First-principles data

PBE+U predicts that Ba3V2MoO9 (P1) has a volume of 14 Å³ per atom.
LDA predicts that YSi2NbO8 (I-4) has a formation energy of -3.3 eV per atom.
PBEsol gives Ti3VO8 (C222) (-3% axial strain along [100] at fixed cross-section) a net magnetic moment of 0.1 μB per atom.
r²SCAN predicts that LaB6 (Pm-3m) (at 2 GPa) has a density of states within about 0.2 eV of the Fermi level of 0.122 states/eV per atom.
WC gives Sn2ZrTiO6 (P4/mmm) (P = 12 GPa) a theoretical band gap of 1.0 eV.
PBE+U predicts that Eu2Co2In (P4/mbm) has a net magnetic moment of 2.4 μB per atom.
PBEsol gives tetragonal HfO2 an energy relative to the Pca21 structure of 25.02 meV/atom.
MS2 gives HgZnSiTe4 (I-4) a mean electron effective mass of 0.15 electron masses.
PET-OMat-S (machine-learned potential) predicts that Ag2InGaS4 (I-4) (-2.4% axial strain along [001] at fixed cross-section) has an energy relative to the unstrained cell of 2.837 meV/atom and a uniaxial stress, positive in tension of -1.618 GPa.
PBE predicts that YNiSn (Pnma) has a volume of 20 Å³ per atom. As measured, it has a volume of 20.30 Å³/atom (diffraction).
SevenNet-0 (machine-learned potential) gives rhombohedral LiNbO3 (R3c) (initial space group Cc) a formation energy of -2.5 eV per atom. In the lab, it shows a formation enthalpy of -1365.2 kJ/mol (hexagonal, 298 K).
PBEsol predicts that Sr2Ca2Bi2O (Imm2) has a density of 5.724 g/cm³, a mean distance to the nearest neighbour of 2.775 Å, a lattice constant a of 4.782 Å, a lattice constant b of 4.874 Å, a lattice constant c of 17.16 Å and a mean distance from the Bi site to its 9 nearest neighbours of 3.412 Å.